First-principles data

Task: estimate the LDA result for scheelite-type NaO4I in I41/a.
Answer: calculated energy gap 1.75 eV

Q: What does PBEsol give for VPt₇Si₅Ge₃ in Pm?
A: The atomic volume is 15.2 Å³ per atom.

Task: estimate the PBEsol result for zinc-blende GaN in F-43m (-1.2% biaxial strain in the (110) plane) (remark: without LO-TO splitting).
Answer: highest Γ-point phonon frequency 553 1/cm
As measured, unstrained GaN (F-43m) has a highest zone-centre phonon of 552 cm⁻¹.

Task: estimate the MACE-MPA-0 (machine-learned potential) result for Ag₅CuSn₂ in Pm (-0.5% axial strain in the [001] direction).
Answer: atomic volume 18.6 Å³ per atom

Q: What does PBEsol give for InAlN2 in P3m1 (-3% uniaxial strain along [0001])?
A: The average lateral strain is 0.851 %.

Task: estimate the Stillinger-Weber (force field) result for ordered Hg₀.₅Zn₀.₅S in P3m1 ((0001) biaxial strain, ε = -1.2%) (remark: without LO-TO splitting).
Answer: highest Γ-point phonon frequency 453 1/cm

Q: What does rev-vdW-DF2 give for ordered HfS₀.₆Se₁.₄ in P3m1?
A: The crystal density is 7.073 g/cm³, the mean nearest-neighbour distance is 2.621 Å, the cell parameter a is 3.700 Å and the average nearest-neighbor distance at the 6-coordinate Hf site is 2.634 Å.

Q: What does PBEsol give for Zn₂PI in P-6m2 (at a pressure of 0.5 GPa)?
A: The atomic volume is 20.3 Å³ per atom.

Q: What does LDA give for ordered Mg₀.₅Zn₀.₅SiO₃ in Cm ((100) biaxial strain, ε = +0.5%)?
A: The strain energy is 0.533 meV/atom and the average in-plane stress (σxx + σyy)/2 (tensile > 0) is 1.736 GPa.

Task: estimate the PBE result for open-framework elemental silicon (Si24) ((001) biaxial strain, ε = -2.25%).
Answer: strain energy 13.46 meV/atom and average in-plane stress (σxx + σyy)/2 (tensile > 0) -4.433 GPa

Task: estimate the PBEsol result for Lu3Mn3Ga2Si in P-6 (-2% biaxial strain in the (0001) plane).
Answer: atomic volume 16.9 Å³ per atom
When unstrained Lu3Mn3Ga2Si (P-62m) is measured, the volume is 18.78 Å³/atom (diffraction).

Q: What does r²SCAN give for Cu₂Br₃ in R-3c (remark: doubtful: it includes the strain energy of another functional's geometry)?
A: The ΔHf is -0.46 eV/atom.

Task: estimate the PBEsol result for Ti₃Ir₃GeSi₂ in P-6 ((0001) biaxial strain, ε = +1%).
Answer: lattice strain perpendicular to the (0001) planes -0.877 %

Q: What does LAK give for carborundum (SiC) in P6₃mc ((0001) biaxial strain, ε = +1%)?
A: The calculated minimum direct band gap is 3.981 eV.
Experimentally, unstrained SiC (3C, F-43m) has a smallest direct gap of 6.0 eV (298 K).

Q: What does HSEsol give for sodium chromium oxide (NaCrO₂) in C2/m?
A: The calculated energy gap is 4.62 eV.

Q: What does PBEsol give for PbHg₃Se₂Te₂ in Cm (remark: doubtful: the gap is so narrow that the bands may be inverted)?
A: The harmonic average of the effective mass of holes over crystal directions is 0.661 mₑ.

Task: estimate the PBE+D3(BJ) result for Sb₃B₅N₈ in P3m1 (constrained to the Al₃B₅N₈ lattice).
Answer: N(E) within ~0.4 eV of EF 0.114 states/eV per atom

Q: What does PET-OMAD-S (machine-learned potential) give for NaPt3Al in P6/mmm (+1% uniaxial strain along [0001])?
A: The strain energy is 1.116 meV/atom and the uniaxial stress σ (positive in tension) is 2.162 GPa.

Q: What does rVV10 give for Tl₈WSSe₆ in P3m1?
A: The atomic volume is 31.1 Å³ per atom.

Task: estimate the PBE result for C14 Laves phase TaFe₂.
Answer: cell parameter a 4.785 Å, c lattice constant 7.849 Å, crystal density 12.49 g/cm³ and mean nearest-neighbour distance 2.521 Å
In experiments on it, a = 4.816, c = 7.868 Å (C14).

Task: estimate the r²SCAN+rVV10 result for ordered W₀.₅Mo₀.₅Se₂ in P-6m2.
Answer: atomic volume 20.7 Å³ per atom

Task: estimate the SevenNet-0 (machine-learned potential) result for K₃Cu₃As₂ in R-3m ((0001) biaxial strain, ε = +1.5%).
Answer: atomic volume 25.6 Å³ per atom

Q: What does r²SCAN give for ordered Mg₀.₄Zn₀.₆O in Imm2 ((010) biaxial strain, ε = +1.5%)?
A: The conduction-band effective mass is 0.27 mₑ.

Task: estimate the PBE result for HfSi₃C₄ in P3m1 (at a pressure of 1.5 GPa).
Answer: cell parameter a 3.202 Å, c lattice constant 10.63 Å, crystal density 5.466 g/cm³, mean nearest-neighbour distance 1.925 Å, shortest C–neighbor distance in the first coordination shell 1.857 Å and longest C–X distance (X = first-shell neighbor) 2.072 Å

Task: estimate the r²SCAN result for KAlTi₂O₆ in Pmm2.
Answer: calculated minimum direct band gap 3.835 eV

Task: estimate the EAM (force field) result for aluminium (Al) (initially FCC).
Answer: Hill shear modulus 25.65 GPa, Hill-averaged Young's modulus 69.05 GPa and energy relative to hcp -1.16 meV/atom
When it is measured, the shear modulus is 27.2 GPa (A1 (fcc), polycrystal) and the Young's modulus is 70 GPa (thin rod).

Task: estimate the PBE result for ordered Si₀.₅Sn₀.₅ in P-3m1.
Answer: crystal density 4.425 g/cm³, mean nearest-neighbour distance 2.567 Å, cell parameter a 4.208 Å, c lattice constant 7.184 Å and average nearest-neighbor distance at the 4-coordinate Sn site 2.724 Å

Task: estimate the PBE+U result for Cr2Sn2O7 in I41/amd.
Answer: atomic volume 11.8 Å³ per atom

Q: What does PBE give for HfZrTiN3 in P-6m2 (+0.5% biaxial strain in the (0001) plane)?
A: The calculated energy gap is 0.00 eV.

Task: estimate the MACE-MPA-0 (machine-learned potential) result for In₃P₂Sb in I-4m2.
Answer: Hill shear modulus 22.49 GPa, Hill-averaged Young's modulus 59.50 GPa, C11 90.46 GPa, C12 32.10 GPa, C13 45.87 GPa and C33 74.70 GPa

Task: estimate the PBE result for Li₂FeTe₂ in P-4m2 (remark: not the ground state).
Answer: calculated energy gap 0.00 eV

Task: estimate the SevenNet-l3i5 (machine-learned potential) result for Mg3PdNi8 in P-4m2 (remark: without LO-TO splitting).
Answer: highest Γ-point phonon frequency 346 1/cm